Calculated properties

Calculations on Ti$_{3}$Zr$_{3}$Ge$_{2}$As in P-62m, #189 (ε$_{biax}$ = -1% in the (0001) plane) with HISS yield a theoretical electronic band gap of 0.00 eV.

With DFT-HSE06, we obtain for NbW$_{2}$TiC$_{2}$ in Pm, #6 (keeping the TiTa$_{2}$NbC$_{2}$ lattice) a theoretical electronic band gap of 0.00 eV.

With B1WC, we obtain for SrPb$_{2}$S$_{3}$ in P-3m1, #164 (keeping the Ba$_{2}$SrS$_{3}$ lattice) a theoretical electronic band gap of 1.96 eV.

Calculations on Zn$_{2}$Cd$_{2}$Be$_{3}$Te$_{7}$ in R3m, #160 with DFT-HSE06 yield a theoretical electronic band gap of 2.19 eV.

Calculations on RuZrSb in F-43m, #216 with DFT-HSE06 yield a theoretical electronic band gap of 0.00 eV.

With sX-LDA, we obtain for ZnBa$_{2}$SeO$_{6}$ in Fm-3m, #225 a theoretical electronic band gap of 2.17 eV.

With evGW0@r2SCAN, we obtain for AgCdGaSe3 in Cm a theoretical electronic band gap of 0.79 eV.

With HSE06+D3, we obtain for AgAuN4Te2 in P-1 a theoretical electronic band gap of 0.68 eV.

With DFT-PBEsol, we obtain for ScYLa$_{2}$O$_{8}$ in Cm, #8 a theoretical electronic band gap of 3.46 eV.

With DFT-PBEsol, we obtain for GaAlB2N4 in Amm2 (-1.6% biaxial strain in the (001) plane) a theoretical electronic band gap of 2.83 eV.

With PBEsol+DMFT, we obtain for MnSi2 in P6422 a theoretical electronic band gap of 0.00 eV.

With DFT-HSE06, we obtain for ZrHfTl$_{2}$S$_{4}$Cl$_{2}$ in Pm, #6 a theoretical electronic band gap of 2.07 eV.

With optB88-vdW, we obtain for ZnCuIrSr in R3m, #160 a theoretical electronic band gap of 0.00 eV.

With DFT (LDA), we obtain for Mg2La2Pd in I4/mmm (+3% biaxial strain in the (001) plane) a theoretical electronic band gap of 0.00 eV.

With evGW0@r2SCAN, we obtain for AlAs4GaIn2 in Cm, no. 8 a theoretical electronic band gap of 1.03 eV.

Calculations on anti-Ruddlesden-Popper Ca$_{4}$Sb$_{2}$O in I4/mmm, #139 (keeping the Ca$_{4}$Bi$_{2}$O lattice) with GW (G0W0 from r2SCAN) yield a theoretical electronic band gap of 2.24 eV.

Calculations on bilayer nickelate Ni$_{2}$La$_{3}$O$_{6}$ with DFT-PBEsol yield a theoretical electronic band gap of 0.00 eV.

As measured, unstrained MgO (Fm-3m) has a band gap of 7.8 eV. Calculations on MgO in P4$_{2}$/mnm, #136 (ε_[110] = -1%, uniaxial) with DFT-HSE06 yield a theoretical electronic band gap of 5.02 eV.

With DFT-HSE06, we obtain for Mg$_{2}$NiRh in P4/mmm, #123 a theoretical electronic band gap of 0.00 eV.

With DFT-HSE06, we obtain for La$_{3}$P$_{2}$S in P-3m1, #164 a theoretical electronic band gap of 0.00 eV.

Calculations on NiAuIn in Imma with DFT-HSE06 yield a theoretical electronic band gap of 0.00 eV.

With HSEsol, we obtain for ZrSi$_{7}$ in Fm-3m, #225 (keeping the ZrAl$_{7}$ lattice) a theoretical electronic band gap of 0.00 eV.

Calculations on Zn$_{7}$MgS$_{6}$Se$_{2}$ in P3m1, #156 with DFT-HSE06 yield a theoretical electronic band gap of 2.74 eV.

With DFT-PBEsol, we obtain for ZnCuAgSiSe$_{4}$ in I-4, #82 (+1% biaxial strain parallel to (100), zero out-of-plane strain) a theoretical electronic band gap of 0.19 eV.